{"formula": "Na2HgBr3Cl", "sg": "Amm2", "xc": "PBEsol", "remark": "doubtful", "reciprocal of the direction-averaged inverse hole effective mass [m0]": 1.411}
{"formula": "CoPtAl2", "sg": "Pmc21", "xc": "PBEsol", "bulk resistivity at room temperature [μΩ·cm]": 19.1}
{"formula": "h-MgO", "case": "-0.75% equibiaxial strain in (11-20)", "expt.": "unstrained MgO (Fm-3m): volume 9.35 Å³/atom (300 K, diffraction)", "xc": "MACE-MPA-0 (machine-learned potential)", "volume per atom [Å³ per atom]": 11.2}
{"formula": "Cd3ZnHgSe3Te2", "sg": "Cm", "xc": "r²SCAN", "mean nearest-neighbour (NN) distance of zinc for a coordination number of 4 [Å]": 2.547, "mean nearest-neighbour (NN) distance of mercury for a coordination number of 4 [Å]": 2.784}
{"formula": "In3AlAs4", "sg": "I-42m", "xc": "PBEsol", "remark": "without LO-TO splitting", "top zone-centre optical mode [cm⁻¹]": 337}
{"formula": "LaRu2Si2N", "sg": "I4/mmm", "case": "uniaxial [110] strain of +1.5%", "xc": "r²SCAN", "average lateral strain [%]": -0.446}
{"formula": "LaTiPt2Al", "sg": "I-4m2", "xc": "r²SCAN", "bulk resistivity at room temperature [μΩ·cm]": 77.7}
{"formula": "Cu2Br3Cl", "sg": "Pm", "xc": "HSE06+D3(BJ)", "remark": "doubtful", "calculated bandgap [eV]": 1.43}
{"formula": "HgScAu2Si2", "sg": "P-6m2", "xc": "vdW-DF-cx", "volume per atom [Å³ per atom]": 18.1}
{"formula": "KNaTeBr6", "sg": "P312", "case": "+1% uniaxial strain along [11-20]", "xc": "LDA", "total energy per atom referenced to zero strain [meV per atom]": 0.050, "σ (uniaxial, tension positive) [GPa]": 0.054}
{"formula": "TiSn2", "sg": "I4/mmm", "xc": "PBEsol", "formation energy per atom [eV atom⁻¹]": -0.21}
{"formula": "Cs2PbZn2Se4", "sg": "C2/m", "xc": "r²SCAN", "polycrystalline transverse sound velocity [km s⁻¹]": 1.700, "Debye temperature from elastic constants [K]": 178.9}
{"formula": "InAl6P6As", "sg": "R3m", "xc": "r²SCAN", "formation energy per atom [eV atom⁻¹]": -0.66}
{"formula": "SrHgF4", "sg": "P4/mmm", "xc": "HSE06", "calculated Eg^dir [eV]": 4.319, "median optical excitation energy [eV]": 14.45}
{"formula": "NiNb2O6", "sg": "C2/m", "xc": "r²SCAN", "remark": "doubtful", "reciprocal of the direction-averaged inverse hole effective mass [m0]": 1.384}
{"formula": "Mg6SSe2Te3", "sg": "Pm", "case": "-1.2% equibiaxial strain in (100)", "xc": "PBEsol", "volume per atom [Å³ per atom]": 28.5}
{"formula": "WTa2Pt", "sg": "P4/mmm", "xc": "PET-OMAD-S (machine-learned potential)", "min. optical phonon freq. at Γ (imag. as negative) [cm⁻¹]": 74.62}
{"formula": "CsCl-type CoSi", "case": "uniaxial [001] strain of -0.5%", "xc": "PET-OMat-S (machine-learned potential)", "total energy per atom referenced to zero strain [meV per atom]": 0.008, "σ (uniaxial, tension positive) [GPa]": -0.115}
{"formula": "InAsS", "sg": "P21/m", "xc": "r²SCAN", "volume per atom [Å³ per atom]": 22.1}
{"formula": "In2GaN3", "sg": "P-3m1", "case": "+2% biaxial strain in the (0001) plane", "xc": "GFN1-xTB (tight binding)", "volume per atom [Å³ per atom]": 13.4}
{"formula": "Al3Ga2Sb2As3", "sg": "Cm", "case": "-0.5% equibiaxial strain in (001)", "xc": "LDA", "calculated Eg^dir [eV]": 0.839}
{"formula": "Fr2NbSeICl4", "sg": "I4mm", "xc": "r²SCAN", "reciprocal of the direction-averaged inverse hole effective mass [m0]": 1.136, "maximum phonon frequency at Γ (simulation cell) [cm⁻¹]": 345.8, "excess enthalpy over a mechanical mixture of I4mm Fr2NbSeCl5 and I4mm Fr2NbSeI5 [meV per atom]": -1.562}
{"formula": "MgCdS2", "sg": "I-42d", "xc": "r²SCAN", "average electronic part of the relative permittivity": 4.499, "isotropically averaged refractive index n(λ → ∞)": 2.121, "birefringence (ne − no)": -0.001}
{"formula": "Ti2In", "sg": "Cmcm", "case": "-2.25% equibiaxial strain in (001)", "xc": "r²SCAN", "remark": "without LO-TO splitting", "top zone-centre optical mode [cm⁻¹]": 299}